DFT results

compound, space group, case, measured, functional, remark, result
SiGe, No. 187, +0.8% (0001) biaxial strain, "Si0.5Ge0.5 (diamond-type random alloy, Fd-3m): highest zone-centre phonon 490 cm⁻¹ (film, 300 K, Raman scattering)", r2SCAN, without LO-TO splitting, top optical phonon 468 cm⁻¹
Sb2AsPS8, -, sheet, -, HSE06@PBE, -, calculated band gap 1.74 eV
CaPbZr2O6, Amm2, -, -, PBEsol, -, hole mass (harmonic mean over directions) 0.687 m_e; shear modulus (Hill average) 59.63 GPa; Young's modulus (Hill average) 153.8 GPa; Poisson's ratio (Hill average) 0.290; longitudinal speed of sound in a polycrystal 5.633 km/s
anatase TiO₂, -, -, "smallest direct gap 3.98 eV (anatase, experiment quoted from earlier work)", GLLB-SC, -, calculated smallest direct gap 4.494 eV
GeSi₂, No. 8, -, -, PBEsol, -, lattice constant a 6.742 Å; lattice constant b 11.68 Å; lattice constant c 6.739 Å; density 3.421 g/cm³; mean distance to the nearest neighbour 2.365 Å; β of the conventional cell 109.5 °
Sr₂SnTiO₆, No. 225, -, -, PBEsol, -, lowest optical phonon at the zone centre (negative if imaginary) -138.3 cm⁻¹; mean electronic relative permittivity 4.931; long-wavelength refractive index (mean over directions) 2.221; birefringence (extraordinary less ordinary index) 0.000
ZrS2, P-3m1, on the lattice of TiS2, -, vdW-DF-cx, -, density of states within about 0.2 eV of the Fermi level 0.119 states/eV per atom
IrCuGa₆, No. 187, -, -, LDA, doubtful: it includes the strain energy of another functional's geometry, energy of formation -0.09 eV per atom
RuCu, No. 187, -, -, PBEsol, -, volume 12.6 Å³ per atom
YMoSe3, P3m1, +2.4% biaxial strain in the (0001) plane, -, r2SCAN, -, net moment 0.43 μB per atom
cubic SrF₂, No. 225, at 4 GPa, -, PBE, -, calculated band gap 7.08 eV
B2 AuZn, -, -, -, PBE, without LO-TO splitting, top optical phonon 131 cm⁻¹
TlCl, No. 225, -, "TlCl (CsCl structure, Pm-3m): smallest direct gap 3.41 eV (4.2 K, X6+ to X6-)", r²SCAN+rVV10, -, calculated smallest direct gap 2.519 eV
HfTiO4, P21, -, -, SCAN, -, calculated smallest direct gap 2.906 eV
Ta₂AsP, No. 44, -2.25% (001) biaxial strain, -, PET-MAD-S 1.6 (machine-learned potential), -, "energy relative to the unstrained cell 18.02 meV/atom; mean in-plane stress, positive in tension -7.986 GPa"
InPbI₃, No. 63, -, -, PET-MAD-S 1.6 (machine-learned potential), -, shear modulus (Hill average) 5.14 GPa; Young's modulus (Hill average) 14.06 GPa; Poisson's ratio (Hill average) 0.367; longitudinal speed of sound in a polycrystal 2.088 km/s; transverse speed of sound in a polycrystal 0.958 km/s; elastic Debye temperature 92.73 K
AuIn, Cmmm, -, -, PBE, -, density of states within about 0.2 eV of the Fermi level 0.405 states/eV per atom; mean Fermi velocity 9.160 10⁵ m/s
Pb2WMoO8, I-4, -, -, optB88-vdW, -, mean electron mass 1.12 electron masses
In₂GaYN₄, No. 82, -, -, SevenNet-l3i5 (machine-learned potential), -, bulk modulus 137 GPa
body-centered cubic Au, -, -, -, r2SCAN, -, mean Fermi velocity 14.59 10⁵ m/s
3C-SiC, -, -, "hole mass 0.45 m_e (3C), shear modulus 186 GPa (β), Young's modulus 400 GPa (β, ceramic), C11 395 GPa, C12 146 GPa (β (zincblende))", r2SCAN, -, hole mass (harmonic mean over directions) 0.477 m_e; shear modulus (Hill average) 204.5 GPa; Young's modulus (Hill average) 471.9 GPa; elastic constant C11 414.3 GPa; elastic constant C12 133.5 GPa
OsSbSe, No. 14, "+2.4% (001) biaxial strain, out-of-plane dimension fixed", -, HSE06, -, calculated band gap 1.72 eV
TaNb₂CN₂, No. 5, -, -, PET-MAD-S 1.6 (machine-learned potential), -, bulk modulus 266 GPa
MnCuZnAl, P4mm, -, -, PBE, -, density of states within about 0.2 eV of the Fermi level 0.431 states/eV per atom; mean Fermi velocity 4.637 10⁵ m/s; spin polarisation near the Fermi level -19.14 %; largest spin moment on one atom 2.560 μB